Calculated properties

Task: estimate the DFT-PBE result for an orthorhombic CoCuSi2(010) slab [Pmc21, orthorhombic] (16.9 Å thick layer).
Answer: density of states N(E) averaged over approximately E_F ± 0.2 eV 0.431 states/eV per atom

Task: estimate the DFT-PBEsol result for C_N (next to 6 Ti) in rhombohedral HfZr2Ti2N5 [R-3m, rhombohedral] (6.67% C doping).
Answer: density of states N(E) averaged over approximately E_F ± 0.4 eV 0.340 states/eV per atom

Q: What does r2SCAN+rVV10 give for a bcc strontium(001) slab (7.0 Å thick layer) (remark: doubtful: it includes the strain energy of another functional's geometry)?
A: The surface energy per unit area is 0.43 J/m².

Task: estimate the PW91 result for Pb_In (site 2 of 2) in monoclinic In2GaAl2As5 [Cm, monoclinic] (1/6 substitution) (remark: doubtful).
Answer: net spin magnetization integrated over the cell 0.035 Bohr magnetons and largest local spin magnetic moment μ_spin 0.004 Bohr magnetons

Task: estimate the DFT (LDA) result for a rhombohedral CuAl3(11-20) slab [R-3m, rhombohedral] (8.5 Å thick layer).
Answer: workfunction 4.17 eV

Task: estimate the PET-OMat-S (machine-learned potential) result for Sr substituting for Na (site 1 of 2) in Na3PaF8 [I4/mmm] (1 in 6).
Answer: energy of substitution -2.10 eV

Task: estimate the DFT-PBE result for a trigonal Cd2PI(11-20) slab [P3m1, trigonal] (6.5 Å thick layer).
Answer: VBM depth below vacuum 5.26 eV

Task: estimate the DFT-PBE result for a rock salt hafnium monocarbide(110) slab (6.5 Å thick layer).
Answer: density of states N(E) averaged over approximately E_F ± 0.2 eV 0.261 states/eV per atom

Task: estimate the AM05+U result for W substituting for Nb in InNbO4 [P2/c] (1 in 4).
Answer: net spin magnetization integrated over the cell 0.999 Bohr magnetons and largest local spin magnetic moment μ_spin 0.502 Bohr magnetons

Q: What does HSE06@PBE give for a (11-20) film of GaAl2Sb3 (slab thickness ca. 9 Å, Miller indices {110} referred to the underlying cubic lattice)?
A: The calculated smallest direct gap is 1.658 eV.

Q: What does PET-OMat-S+D3(BJ) (machine-learned potential) give for Bi_Se (site 1 of 4) in trigonal WMoS2Se2 [P3m1, trigonal] (1/12 substitution)?
A: The energy of substitution is 1.76 eV.

Task: estimate the DFT (LDA) result for β-gallium(II) selenide [P63/mmc, hexagonal].
Answer: atomic volume 23.6 Å³/atom
Experimentally, GaSe (P63/mmc) has a volume of 24.24 Å³/atom (diffraction).